SrZn2F6 (strontium zinc fluoride) (space group No. 12), -1.2% biaxial strain in the (001) plane / PBEsol / cell volume per atom: 14.5 A^3/atom
LuCu2GaS4 (space group I-4) / PET-OMat-S (machine-learned potential) / C44: 21.96 GPa / Poisson's ratio from the Hill-averaged bulk and shear moduli: 0.383 / longitudinal wave velocity of the polycrystalline aggregate: 4.381 km s⁻¹ / transverse wave speed c_T in a polycrystalline solid: 1.905 km s⁻¹ / Debye temperature derived from elastic moduli: 232.9 K
BaPtO3 (space group C2/m) / r2SCAN / static dielectric constant: 16.7
rock salt lanthanum monophosphide (space group No. 225) / PBEsol / cell volume per atom: 26.7 A^3/atom; vs experiment: volume 27.34 Å³/atom (diffraction)